Computed values

KAl3(SO4)2(OH)6 (R-3m)
functional: SCAN
E_f: -2.0 eV/atom
experiment: formation enthalpy -5169.8 kJ/mol, or -2.0608 eV/atom (alunite, 298 K, synthetic, almost stoichiometric)

C15 NbCo2 (Fd-3m)
functional: PBE
E_f: -0.2 eV/atom
experiment: formation enthalpy -13.7 kcal/mol, or -0.198 eV/atom (298 K)

tetragonal sodium thioantimonate (P-421c, tetragonal)
functional: vdW-DF3-opt2
volume: 23 Å^3/atom
experiment: volume 23.39 Å³/atom (diffraction)

Ba3InS4Cl (I4/mcm, tetragonal)
functional: r2SCAN+D3
volume: 28 Å^3/atom
experiment: volume 27.93 Å³/atom (296 K, diffraction)

rock-salt yttrium monosulfide
functional: PBE0
bulk modulus B: 103 GPa
experiment: bulk modulus 96.95 GPa

cubic vanadium monoxide
functional: rVV10
E_f: -1.8 eV/atom
experiment: formation enthalpy -432 kJ/mol, or -2.24 eV/atom (cubic)

SrGa2O4 (strontium gallate) (P21/c, monoclinic)
functional: B3LYP
electronic dielectric constant: 3.02

Ni2B (I4/mcm)
functional: LDA
volume: 8 Å^3/atom
experiment: volume 8.82 Å³/atom (diffraction)

barite-type lead sulfate
functional: rVV10
E_f: -1.5 eV/atom
experiment: formation enthalpy -219.9 kcal/mol (BaSO4 type, 298 K)

ZnTe (zinc telluride)
functional: optB88-vdW
E_f: -0.5 eV/atom
experiment: formation enthalpy -120.5 kJ/mol (zincblende, 298 K)

Th3N4 (thorium(IV) nitride) (R-3m, rhombohedral)
functional: HSEsol
theoretical E_g: 2.3 eV
experiment: band gap 1.7 eV

Mn2ZnAs2 (P-3m1, trigonal)
functional: AM05
remark: in its own antiferromagnetic order
net magnetization: 0.0 μ_B/atom